Calculated properties

When the LiNa4I5(100) surface (Immm) (8.9 Å thin film) is calculated with PET-MAD-S 1.6 (machine-learned potential), the specific surface energy is 0.23 J/m².

When zircon-type YAsO4 is calculated with WC, the V/N is 13.2 A^3/atom. In the lab, it shows a volume of 12.40 Å³/atom (diffraction).

We ran DFT-PBEsol on Heusler AlCo2Nb (remark: doubtful: the average over energy may be far from the value at the Fermi level itself, and can even change the other way) and found that its spin polarisation of the electronic states near the Fermi level is 15.60 %.

We ran DFT-PBEsol on PdAu2Cu2Zn2 (C2/m) and found that its Debye temperature from elastic constants is 229.1 K.